PBEsol run on LuS2 (space group C2/m, no. 12) finished: elastic Debye temperature = 285.6 K
PBEsol run on Cs2CoSeSF (space group Cm, no. 8) (remark: doubtful: it relaxed to a cell whose proportions differ from the given one's by over 8%) finished: elastic Debye temperature = 260.7 K
GFN1-xTB (tight binding) run on Ga5AlP2As4 (space group Pmm2, no. 25) finished: elastic Debye temperature = 292.1 K
PET-OMat-S (machine-learned potential) run on Ba2CoAgN2 (space group Pmmm, no. 47) finished: elastic Debye temperature = 266.6 K
PBEsol run on Ag2Ni (space group P-3m1, no. 164) finished: elastic Debye temperature = 292.3 K
PET-OMAD-S (machine-learned potential) run on NbPt (space group R-3m, no. 166) finished: elastic Debye temperature = 281.0 K
PBEsol run on Zr2Ag2Ga3Sn (space group Fmmm, no. 69) finished: elastic Debye temperature = 325.5 K
PBEsol run on Cd2SnS3 (space group Immm, no. 71) finished: elastic Debye temperature = 282.4 K
PBEsol run on In4AlAs3Sb2 (space group Imm2, no. 44) finished: elastic Debye temperature = 232.2 K
GAM run on BaAuO2 (space group Cmmm) finished: elastic Debye temperature = 216.7 K
PBEsol run on SrCaCuO2F2 (space group Cmcm), on the lattice of SrPbCuO2F2 finished: elastic Debye temperature = 412.9 K
GFN1-xTB (tight binding) run on TiS2 (space group C2/m, no. 12) finished: elastic Debye temperature = 370.3 K [lab value: TiS2 (P-3m1): Debye temperature 234 K (calorimetric, from T^3 term, counting one atom per mole, low-temperature heat capacity)]
PBEsol run on Zr3Ni4Ge2Si2 (space group Immm, no. 71) finished: elastic Debye temperature = 520.2 K
r2SCAN run on Ru3Ga2B2 (space group Cmmm, no. 65), in the Ru3Al2B2 lattice finished: elastic Debye temperature = 421.2 K
PBEsol run on AlPTe2Se2 (space group P1, no. 1) finished: elastic Debye temperature = 176.4 K
r2SCAN run on ZrV2S (space group Cmcm, no. 63), in the ZrTi2S lattice finished: elastic Debye temperature = 475.5 K
optB88-vdW run on ZrRuIr2 (space group P4/mmm) finished: elastic Debye temperature = 375.8 K
PBEsol run on SrAg2S2 (space group P-3m1, no. 164) finished: elastic Debye temperature = 258.9 K
PET-MAD-S 1.6 (machine-learned potential) run on SrAgAs (space group P63/mmc) finished: elastic Debye temperature = 267.4 K [lab value: Debye temperature 220 K (single crystal, calorimetric, low-temperature Cp/T fit with T^3 and T^5 terms)]
r2SCAN run on PbB2ZrO6 (space group R-3, no. 148) finished: elastic Debye temperature = 421.3 K
PBEsol run on CuGe2P3 (space group Imm2, no. 44) finished: elastic Debye temperature = 426.0 K [lab value: CuGe2P3 (sphalerite, F-43m): Debye temperature 710 K (calorimetric, high-temperature limit, approximate, from heat capacity at 180-550 K, heat flow calorimetry)]
PBEsol run on Au2TaSe (space group R-3m, no. 166) finished: elastic Debye temperature = 170.6 K
PBEsol run on Al2NbW5 (space group Cmmm, no. 65) finished: elastic Debye temperature = 316.6 K
PBEsol run on HfTi5Ga2O2 (space group Amm2, no. 38) finished: elastic Debye temperature = 464.1 K